Simulation summary

Crystal, Symmetry, Case, Theory, Remark, Result, expt.
WRu2In, "P4/mmm, tetragonal", -, GGA-PBEsol, -, bulk modulus 216 GPa, -
MgGeAsP, "I212121, orthorhombic", -, r²SCAN, -, lowest optical phonon at the zone centre (negative if imaginary) 94.45 cm⁻¹; mean electronic relative permittivity 9.143; long-wavelength refractive index (mean over directions) 3.024, -
ordered Mg0.4Zn0.6Se, "R3m, rhombohedral", -, GGA-PBEsol, -, static dielectric constant 9, -
Zn3Se2Te, "Imm2, orthorhombic", -, GGA-PBEsol, doubtful, mean electronic relative permittivity 8.088; long-wavelength refractive index (mean over directions) 2.844, -
Mg2ZrRh4In, "P4/mmm, tetragonal", -, GGA-PBEsol, -, bulk modulus 160 GPa, -
Cr6PdPtN2, "Fm-3m, cubic", -, HSE, -, transverse speed of sound in a polycrystal 4.476 km/s; elastic Debye temperature 665.0 K, -
ordered Ba0.5Sr1.5MgSb2, "Cm, monoclinic", -, r²SCAN+SOC, -, formation energy -1.1 eV per atom, -
wurtzite BAs, P63mc, -3% uniaxial strain along [0001], GFN1-xTB (tight binding), -, "energy relative to the unstrained cell 15.64 meV/atom; uniaxial stress, positive in tension -13.12 GPa", -
T-YNbO4, -, +1.6% biaxial strain in the (001) plane, PBE0, -, calculated band gap 6.2 eV, "unstrained YNbO4 (monoclinic fergusonite, C2/c): band gap = 4.56 eV (powder, 300 K, diffuse reflectance)"
Sr2ScTaO6, "P4/mmm, tetragonal", -, LAK, -, electron effective mass 0.65 electron masses, -
Ba2N2Br, "C2/c, monoclinic", -, GGA-PBEsol, -, density of states within about 0.2 eV of the Fermi level 0.448 states/eV per atom, -
MgCuZnCdSe4, "I-4, tetragonal", at 4 GPa, HSE, -, density of states within about 0.2 eV of the Fermi level 0.507 states/eV per atom, -
ZnSnSb2, I-42d, "+3.6% biaxial strain in the (001) plane, other dimensions held", optPBE-vdW, without LO-TO splitting, highest zone-center phonon 165 cm⁻¹, -
MgGeO3, "Pmma, orthorhombic", -, rev-vdW-DF2, -, volume 11 Å³ per atom, "MgGeO3 (C2/c): volume = 10.88 Å³/atom (293 K, diffraction)"
VOCl, "Pmmn, orthorhombic", -, rev-vdW-DF2, -, magnetic moment 0.7 μB per atom, -
Hf2TiCoV4Ge4, "Amm2, orthorhombic", -, r²SCAN+rVV10, -, volume 15 Å³ per atom, -
K2LaYO4, "P2/m, monoclinic", +2.25% shear strain between [010] and [001], HSE, -, calculated band gap 5.1 eV, -
YB2C2, "P4/mbm, tetragonal", on the lattice of LaB2C2, GGA-PBEsol, -, density of states within about 0.2 eV of the Fermi level 0.204 states/eV per atom, -
Au4MnCu, "P2/m, monoclinic", -, SevenNet-0 (machine-learned potential), doubtful: the cell and its end members may not have kept one structure, energy of mixing from Au2Cu and Au2Mn in the I4/mmm structure 12.81 meV/atom, -
ordered ZrGe0.5Sn0.5O4, "I-4, tetragonal", -, r²SCAN, -, volume 11 Å³ per atom, -
GeSb3, R-3m, -, r²SCAN+rVV10, -, density of states within about 0.2 eV of the Fermi level 0.338 states/eV per atom, -
ordered Cd0.25Hg0.75HBr, "P1, triclinic", -, r²SCAN, -, highest zone-centre vibration of the computed cell 4413 cm⁻¹, -
KIrS2, "R-3m, rhombohedral", -, r²SCAN, -, electron effective mass 0.42 electron masses, -
NiCu2, "I4/mmm, tetragonal", -, GGA-PBEsol, -, formation energy 0.0 eV per atom, -
MoSi2C3, "I-4m2, tetragonal", -, GGA-PBEsol, without LO-TO splitting, highest zone-center phonon 781 cm⁻¹, -
Ti3MgC, "Pm-3m, cubic", -, GGA-PBEsol, -, formation energy -0.4 eV per atom, -
BaMgPH, "P63mc, hexagonal", -, GGA-PBEsol, without LO-TO splitting, highest zone-center phonon 1141 cm⁻¹, -
FeVF6, "Fm-3m, cubic", -, GGA-PBEsol, "not the ground state; doubtful: the cells may be in different spin or electronic states, so their differences needn't come from the stated change", density of states within about 0.2 eV of the Fermi level 1.606 states/eV per atom; spin polarisation near the Fermi level 27.03 %, -
ordered Mg2Sn0.5Si0.5O4, "I-4, tetragonal", -, r²SCAN, -, electron effective mass 0.40 electron masses, -
InAl3SbAs3, P3m1, -, PET-OMAD-S (machine-learned potential), without LO-TO splitting, highest zone-center phonon 352 cm⁻¹, -
Ag2AuIn, "P4/mmm, tetragonal", -, r²SCAN, -, volume 18 Å³ per atom, -
SrIn5, P6/mmm, -, GGA-PBEsol, -, lowest optical phonon at the zone centre (negative if imaginary) 34.30 cm⁻¹, -